Simulation summary

Formula & Symmetry & Method & Cell volume per atom [Å³/atom] & experiment \\
\hline
RbNa3Hg2 & P6/mmm & r2SCAN meta-GGA & 34.4 & - \\
strontium amide & I4_1/amd & r2SCAN meta-GGA & 11.8 & volume = 11.58 Å³/atom (diffraction) \\
Mn2CrO6 & P-31m & r2SCAN meta-GGA & 9.1 & - \\
KBa2Cu3P3 & P-6m2 & DFT (PBEsol) & 22.4 & - \\
LaNb3Pb & P4/nmm & r2SCAN meta-GGA & 24.4 & - \\
NbNiB & Cmcm & r2SCAN meta-GGA & 11.1 & volume = 11.41 Å³/atom (diffraction) \\
Ba2LuTaO6 & Fm-3m & r2SCAN meta-GGA & 14.7 & - \\
ZrCd & P4/mmm & r2SCAN meta-GGA & 22.0 & - \\